DFT results

Task: estimate the PW91 result for PdNi (space group R-3m).
Answer: density of states within about 0.2 eV of the Fermi level 1.554 states/eV per atom, mean Fermi velocity 2.917 10⁵ m/s, spin polarisation near the Fermi level -78.88 % and largest spin moment on one atom 0.805 μB

Q: What does GGA-PBEsol give for Al2Cu intermetallic (space group I4/mmm, tetragonal) (at 9 GPa)?
A: The calculated band gap is 0.00 eV.
When Al2Cu (Al2Cu type, I4/mcm) at ambient pressure is measured, the band gap is 0 eV (a metal, no gap).

Task: estimate the r²SCAN result for the yttrium scandium indium nitride YSc2In2N5 (space group I4mm, tetragonal).
Answer: lattice constant a 3.300 Å, lattice constant c 23.27 Å, density 6.272 g/cm³ and mean distance to the nearest neighbour 2.275 Å

Task: estimate the GGA-PBE result for Ag5CuSn2 intermetallic (space group Pmm2, orthorhombic) (-4.5% uniaxial strain along [100]).
Answer: density of states within about 0.2 eV of the Fermi level 0.281 states/eV per atom

Task: estimate the GGA-PBEsol result for a 2D sheet of copper iodide CuI (-3% uniaxial strain in its plane, at right angles to a shortest lattice vector).
Answer: calculated band gap 1.99 eV

Task: estimate the PW91 result for Ni2CoSn intermetallic (space group Fm-3m, cubic).
Answer: density of states within about 0.2 eV of the Fermi level 1.434 states/eV per atom, mean Fermi velocity 2.005 10⁵ m/s, spin polarisation near the Fermi level -62.00 % and largest spin moment on one atom 1.326 μB

Q: What does r²SCAN give for antiperovskite Sr3SnO (-3% uniaxial strain along [110])?
A: The lowest optical phonon at the zone centre (negative if imaginary) is 76.79 cm⁻¹.

Task: estimate the HSE06@PBE result for KLaSiS4 (space group P21/m, monoclinic) (+2.4% biaxial strain in the (001) plane, other dimensions held).
Answer: calculated band gap 3.95 eV

Task: estimate the GGA-PBEsol result for MgGeN2 (space group R-3m, rhombohedral) (+1% biaxial strain in the (0001) plane).
Answer: strain normal to the (0001) plane -0.247 %

Q: What does GGA-PBE give for defect chalcopyrite ZnGa2Se4 (+2% biaxial strain in the (001) plane)?
A: The lattice constant a is 5.742 Å, the lattice constant c is 10.86 Å, the density is 4.829 g/cm³, the mean distance to the nearest neighbour is 2.466 Å, the shortest distance from Zn to its first shell of neighbours is 2.515 Å and the longest distance from Zn to its first shell of neighbours is 2.515 Å.
When unstrained ZnGa2Se4 (defect chalcopyrite, I-4) is measured, a = 5.496, c = 10.99 Å (298 K, structure uncertain) and the density is 5.21 g/cm³ (structure assignment uncertain).

Q: What does GLLB-SC give for Ge4SSeTe2 (space group Pm, monoclinic) (+2.25% shear strain between [100] and [010])?
A: The hole mass (harmonic mean over directions) is 0.206 m_e.

Task: estimate the PBE+D3(BJ) result for In3GaS4 (space group P3m1) (on the lattice of In3GaSe4).
Answer: mean distance to the nearest neighbour 2.534 Å and mean distance from the S site to its 3 nearest neighbours 2.534 Å

Task: estimate the GGA-PBE result for the rubidium bromide RbBr (space group Pm-3m, cubic).
Answer: volume 37.3 Å³/atom
Experiment gives RbBr (Fm-3m) a volume of 40.65 Å³/atom (diffraction).

Task: estimate the r²SCAN result for Cs2GeSe3 (space group C2/m, monoclinic).
Answer: volume 38.8 Å³/atom

Task: estimate the LDA result for AgAu2 intermetallic (space group Cmcm, orthorhombic) (on the lattice of PdAu2).
Answer: density of states within about 0.2 eV of the Fermi level 0.290 states/eV per atom

Q: What does r²SCAN give for the ruthenium cobalt nickel silicide Ru2CoNiSi8 (space group C2/m, monoclinic) (+2% biaxial strain in the (001) plane)?
A: The calculated band gap is 0.00 eV.